Benchmark for C7H8O2S (P-1)

Volume: calculated: r²SCAN+D3(BJ) 9.47 Å³/atom; rVV10 9.51 Å³/atom; r²SCAN+rVV10 9.35 Å³/atom; HSE06+D3 9.859 Å³/atom | measured: 10.32 Å³/atom (293 K, diffraction)